{"formula": "Co2Al3", "sg": "P-3m1", "xc": "EAM (force field)", "G_VRH [GPa]": 23.09, "polycrystalline Young's modulus (Hill) [GPa]": 63.97, "elastic stiffness coefficient c11 [GPa]": 126.9, "elastic stiffness coefficient c12 [GPa]": 95.16, "elastic stiffness coefficient c13 [GPa]": 64.93, "elastic stiffness coefficient c33 [GPa]": 135.5}
{"formula": "Ti3Ru2Au", "sg": "P4/mmm", "xc": "r²SCAN+SOC", "ΔHf [eV atom⁻¹]": -0.66}
{"formula": "Cs2KInCl4", "sg": "P2/m", "xc": "HLE16", "average electron effective mass [m0]": 1.01}
{"formula": "CsHO", "sg": "Cmc21", "xc": "r²SCAN", "lowest zone-centre optic mode frequency (negative when imaginary) [cm^-1]": 53.72, "average ε∞": 2.769, "static refractive index n(0) averaged over directions": 1.664}
{"formula": "Cd4Zn3S6Se", "sg": "R3m", "xc": "HSE", "calculated band gap [eV]": 1.72}
{"formula": "Sn2GeSTe2", "sg": "P3m1", "case": "at 2 GPa", "xc": "GGA-PBEsol", "cell volume per atom [A^3/atom]": 25.8}
{"formula": "BaAuZnIn", "sg": "R3m", "xc": "HSE", "remark": "doubtful: it includes the strain energy of another functional's geometry", "ΔHf [eV atom⁻¹]": -0.45}
{"formula": "BaPbTe2", "sg": "R3m", "xc": "HSE", "calculated band gap [eV]": 1.94}
{"formula": "KAlSbH", "sg": "R3m", "xc": "MVS", "calculated band gap [eV]": 2.40}
{"formula": "ordered PbS0.2Se0.2Te0.6", "sg": "R3m", "xc": "DFT-LDA", "cell volume per atom [A^3/atom]": 29.4}
{"formula": "K2RbBiF6", "sg": "R3", "case": "(11-20) in-plane biaxial strain of +3%", "xc": "r²SCAN", "calculated smallest direct gap [eV]": 5.358}
{"formula": "Li6BiSb", "sg": "P4/mmm", "xc": "r²SCAN", "formation energy referenced to the Fm-3m phases of Li3Sb and Li3Bi [meV/atom]": 0.982}
{"formula": "Sr2As2O2Te2Se", "sg": "C2/m", "xc": "HSE", "remark": "doubtful: it includes the strain energy of another functional's geometry", "formation energy referenced to the C2/m phases of Sr2As2O2Te3 and Sr2As2O2Se3 [meV/atom]": -5.100}
{"formula": "α-Sr2VO4", "xc": "PET-OMat-S (machine-learned potential)", "remark": "without LO-TO splitting", "maximum zone-center phonon frequency (no LO-TO splitting) [cm^-1]": 581, "measured": "highest zone-centre phonon 605 cm⁻¹ (polycrystal, 280 K, Lorentz fit to infrared reflectivity)"}
{"formula": "Sc2Se2Te", "sg": "Immm", "xc": "GGA-PBEsol", "remark": "doubtful", "average ε∞": 12.57, "static refractive index n(0) averaged over directions": 3.546}
{"formula": "La3In2Al", "sg": "P-3m1", "xc": "GGA-PBEsol", "electronic DOS in a window of about ±0.2 eV centered on the Fermi energy [states/eV per atom]": 0.540, "G_VRH [GPa]": 24.19, "polycrystalline Young's modulus (Hill) [GPa]": 63.22, "elastic stiffness coefficient c11 [GPa]": 101.8, "elastic stiffness coefficient c12 [GPa]": 36.69, "elastic stiffness coefficient c13 [GPa]": 25.08}
{"formula": "Mg2SeTe", "sg": "R-3m", "xc": "GGA-PBEsol", "lowest zone-centre optic mode frequency (negative when imaginary) [cm^-1]": 78.70, "average ε∞": 7.940, "lattice thermal conductivity at 300 K, averaged over x, y and z [W m-1 K-1]": 2.837, "basal-plane (⊥ c) lattice thermal conductivity at T = 300 K [W m-1 K-1]": 2.668, "c-axis phonon thermal conductivity κph at T = 300 K [W m-1 K-1]": 3.176, "average κL at 300 K (isotopically pure) [W m-1 K-1]": 2.876}
{"formula": "NaLaSn2O6", "sg": "R3", "case": "on the lattice of NaLaTi2O6", "xc": "HSE", "calculated smallest direct gap [eV]": 5.427}
{"formula": "Ca4Sn2SeO7", "sg": "Pm", "xc": "MACE-MPA-0 (machine-learned potential)", "lowest zone-centre optic mode frequency (negative when imaginary) [cm^-1]": 69.57}
{"formula": "GaAl2N3", "sg": "Imm2", "xc": "HSE", "cell volume per atom [A^3/atom]": 10.7}
{"formula": "Sc2HfO", "sg": "P63/mmc", "xc": "HSE", "remark": "without LO-TO splitting", "maximum zone-center phonon frequency (no LO-TO splitting) [cm^-1]": 348}
{"formula": "IrPtAl2", "sg": "Pmmm", "xc": "MACE-MPA-0 (machine-learned potential)", "cell volume per atom [A^3/atom]": 14.2}
{"formula": "Sc2OS", "sg": "R-3m", "xc": "r²SCAN", "cell volume per atom [A^3/atom]": 14.2}
{"formula": "ordered In2Si1.5Ge0.5O7", "sg": "Pm", "xc": "r²SCAN", "remark": "without LO-TO splitting", "maximum zone-center phonon frequency (no LO-TO splitting) [cm^-1]": 1069}